Computed values

| compound | space group | case | experiment | method | remark | result |
|---|---|---|---|---|---|---|
| GeSi₉ | Cm | - | - | optB86b-vdW | doubtful: it includes the strain energy of another functional's geometry | formation energy 0.01 eV/atom |
| alpha-quartz GeO2 | P3221 | - | band gap 6.6 eV (hexagonal, quartz type) | GW (G0W0@PBEsol) | - | computed band gap 5.71 eV |
| dolomite-type MgCdC2O6 | R-3 | Li substituting for Mg, 1 in 4 | - | r2SCAN | - | substitution energy 3.95 eV |
| NbS2Cl2 | C2/m | - | - | LDA | doubtful: it includes the strain energy of another functional's geometry | formation energy -1.24 eV/atom |
| perovskite magnesium metagermanate | Pnma | (100) surface plane, d_slab = 5.1 Å | - | PBEsol | - | surface energy 1.31 J/m2 |
| Pb₂TiVO₆ | P4/mmm | As incorporated on the O sublattice (As_O) (site 1 of 5), with 8.33% arsenic | - | LDA | - | net spin moment of the cell 0.297 μB; largest spin moment on one atom 0.239 μB |
| hexagonal gadolinium sesquioxide | - | (0001) surface plane, d_slab = 11.7 Å | - | r²SCAN+rVV10 | doubtful: it includes the strain energy of another functional's geometry | surface energy 1.09 J/m2 |
| BiSbTe3 | R-3m | - | - | PBE+D3(BJ) | - | lattice constant a 4.328 Å; lattice constant c 60.13 Å |
| GaS | R-3m | sheet, 3 layers | - | r²SCAN+rVV10 | - | electron affinity 3.81 eV |
| Bi4SeS4Te | Cm | - | - | revTPSS | - | mean electron effective mass 0.19 m_e |
| TaMoN2 | Imm2 | - | - | PBEsol | - | computed band gap 0.00 eV |
| GeBiSbS4 | R3m | neutral Bi-on-Ge antisite, 28-atom cell | - | rev-vdW-DF2 | - | mean outward shift of the defect site's first shell of neighbours 0.123 Å; largest shift of a host atom 0.125 Å |
| Pb₂ZrTiO₆ (lead zirconate titanate 50/50) | Pmm2 | Sb incorporated on the Pb sublattice (Sb_Pb), 1-in-8 replacement | - | MACE-MPA-0 (machine-learned potential) | - | substitution energy 0.59 eV |
| NaY2ScS4 | C2/m | (010) surface, 9.7 Å film | - | PBE | - | computed band gap 0.00 eV |
| CoAl₆ | C2/m | - | - | optB88-vdW | - | computed band gap 0.00 eV |
| InGaSe₂ | R3m | nanosheet, 2 monolayers | - | PBE+D3(BJ) | - | mean distance to the nearest neighbour 2.571 Å; height between the outermost atoms 13.27 Å; mean spacing of the layers 8.146 Å |
| Ga3Al2As2P3 | Cm | - | - | PBE | doubtful: the cell isn't fully relaxed | hole mass (harmonic mean over directions) 0.205 m_e; energy of mixing from Ga3Al2P5 and Ga3Al2As5 in the Cm structure 12.27 meV/atom |
| Ta₃NbBi₄ | C2 | - | - | PBE | - | formation energy 0.49 eV/atom |
| CSi3 | P3m1 | neutral Si vacancy (next to 1 C), 36-atom cell, Si-rich | - | LDA | doubtful: it includes the strain energy of another functional's geometry | formation energy -0.14 eV |
| YHg | Pm-3m | (110) surface, 15.6 Å film | - | PBEsol | - | surface energy 1.03 J/m2 |
| chalcopyrite ZnGeP2 | I-42d | (110) surface, 3.8 Å film | - | PBEsol | - | mean distance to the nearest neighbour 2.260 Å; distance between the film's outermost nuclei 2.696 Å; shortest distance between two atoms 2.245 Å |
| Al2NP | P3m1 | Si substituting for P, 1 in 9 | - | LDA | doubtful: the moment doesn't fit the electron count, so bands are partly filled on this k-mesh | computed gap between filled and empty levels 0.000 eV |
| La2Ti2O7 | Cmc21 | V substituting for Ti (site 2 of 2), 1 in 8 | - | r²SCAN+D3(BJ)-ATM | doubtful: it includes the strain energy of another functional's geometry | substitution energy 2.12 eV |
| Ni₃Fe | I4/mmm | - | Ni3Fe (Pm-3m): ordered moment 2.75 μB (for Fe, neutron diffraction) | PBE | - | density of states within about 0.4 eV of the Fermi level 0.921 states/eV per atom; spin polarisation near the Fermi level -57.72 %; largest spin moment on one atom 2.841 μB |